DFT results

[r²SCAN] LaCuOSe (space group P4/nmm, tetragonal): calculated density = 6.81 g cm⁻³, signed distance to the hull of all other phases (positive above) = -41 meV/atom, cohesive energy (E_coh) = 5.52 eV atom⁻¹
[r²SCAN] KSr(CO3)F (space group P-6m2): mean atomic volume = 16.0 Å3/atom [measured: volume 16.07 Å³/atom (293 K, diffraction)]
[r²SCAN+rVV10] SrInAs (space group P4/nmm, tetragonal): shear modulus = 24 GPa, Young's modulus E = 58 GPa
[HSE] 27R-SiC (space group R3m): computed E_g (direct) = 4.20 eV [measured: SiC (cubic, F-43m): smallest direct gap 6.0 eV (300 K)]
[r²SCAN] Tb2V2O7 (space group Fd-3m): mean atomic volume = 11.4 Å3/atom
[r²SCAN] NaInSi2O6 (space group C2/c, monoclinic): shear modulus = 57 GPa, Young's modulus E = 145 GPa
[HSE06, on the structure from r²SCAN] Ti3Sn7O20 (space group Cmmm, orthorhombic): ion-clamped dielectric constant from the HSE06 hybrid functional = 4.43
[r²SCAN] ScHf2N3 (space group Immm, orthorhombic): width of the transparency window above the lowest plasmon = 0.26 eV, spectral width of the hyperbolic region = 0.00 eV, C*_ab = 34, lightness index L* = 96, a* (CIE 1976 L*a*b*) = -11, b* = 32
[r²SCAN+U] CaCoF6 (space group R-3, rhombohedral) (remark: the magnetic order is undecided): maximum local magnetic moment = 0.89 Bohr magnetons, saturation magnetisation μ_0M_s = 0.11 T, lowest energy among non-FM spin configurations, referenced to FM = 0.0 meV per magnetic atom
[r²SCAN] La2Hf2O5S2 (space group I4/mmm, tetragonal): calculated density = 6.62 g cm⁻³, signed distance to the hull of all other phases (positive above) = -11 meV/atom, cohesive energy (E_coh) = 7.15 eV atom⁻¹
[r²SCANh] Ag2HgSiSeS3 (space group Pc, monoclinic): magnetic moment per atom = 0.00 μB per atom
[r²SCAN] BaZn2BeO4 (space group I-42m, tetragonal): highest principal lattice thermal conductivity (LTC) at room temperature from an r2SCAN phonon BTE calculation = 5.55 W m⁻¹ K⁻¹
[r²SCAN] LiTiO2 (space group I41/amd): B_0 = 174 GPa
[r²SCAN+rVV10] SrIn12O19 (space group P63/mmc): mean atomic volume = 13.5 Å3/atom
[DD-RSH-CAM] Al2Si4O10(O2) (space group P-1): computed energy band gap = 9.62 eV
[phonons alone in PBEsol, with the spins held in order, at 300 K] Fe8Co (space group I4/mmm, tetragonal): phonon-limited electron mean free path at room temperature = 12.0 nm, ρ_ph(300 K) = 7.15 μΩ cm
[r²SCAN] YMg4Pd (space group Pmma, orthorhombic), (210)-oriented surface: surface energy σ = 1.06 J m⁻²
[r²SCAN] K2ZnGeTe4 (space group I-42m, tetragonal), (100)-oriented surface: surface energy σ = 0.22 J m⁻²
[r²SCAN] SrPdCu (space group Pnma), spin-orbit: if heavy: r2SCAN square-wire resistivity ρ (w = 8 nm, T = 300 K, any SOC correction included) = 26.8 μΩ cm
[r²SCAN] PrGeO (space group R-3m, rhombohedral): B_0 = 91 GPa
[r²SCAN+rVV10] Sb3Se2 (space group C2/m, monoclinic): calculated density = 6.22 g cm⁻³, signed distance to the hull of all other phases (positive above) = 64 meV/atom, cohesive energy (E_coh) = 2.89 eV atom⁻¹, density of states at the Fermi level = 0.34 per eV per atom
[r²SCAN+rVV10] Li3BaP2 (space group C2/m, monoclinic): shear modulus = 31 GPa, Young's modulus E = 75 GPa
[r²SCAN] alpha-FeF3: calculated density = 3.65 g cm⁻³, signed distance to the hull of all other phases (positive above) = -258 meV/atom, cohesive energy (E_coh) = 4.45 eV atom⁻¹ [measured: density 3.52 g/cm³ (D0_12), cohesive energy 4.25 eV per atom (heats of formation)]
[r²SCAN+rVV10] AgZnGaTe3 (space group Cm, monoclinic): calculated density = 5.87 g cm⁻³, signed distance to the hull of all other phases (positive above) = 17 meV/atom, cohesive energy (E_coh) = 2.93 eV atom⁻¹
[r²SCAN] K2PdO2 (space group Immm, orthorhombic): formation energy = -1.19 eV atom⁻¹
[linear response in r²SCAN] RbRhP (space group P4/nmm, tetragonal): λ_ep = 0.25
[HSE] Cd2P3Cl (space group C2/c, monoclinic): formation energy = -0.45 eV atom⁻¹
[HSE] Ca3CdO4 (space group Pmmn, orthorhombic): computed energy band gap = 3.20 eV
[PBEsol, with HSE06's band energies] zinc-blende BeS (space group F-43m): acoustic-phonon contribution to the hole resistivity, to the nearest 5% = 25 %, momentum relaxation time τ_m for holes = 60 fs, p-type Seebeck coefficient magnitude predicted by that model for 10¹⁸ carriers/cm³ = 490 uV/K, m*_DOS,h (HSE06 bands) = 1.37 m₀, μ(m*_DOS/m_0)^(3/2) for holes = 220 cm2/V·s
[r²SCAN] U2RuGa8 (space group P4/mmm, tetragonal): magnetic moment per atom = 0.00 μB per atom
[HSE] DyAsO4 (space group I41/amd) (remark: 4f levels left out): computed energy band gap = 6.14 eV
[r²SCAN] CsCl-type SrO: calculated density = 5.77 g cm⁻³, signed distance to the hull of all other phases (positive above) = 381 meV/atom [measured: SrO (rock-salt, Fm-3m): density 5.1 g/cm³]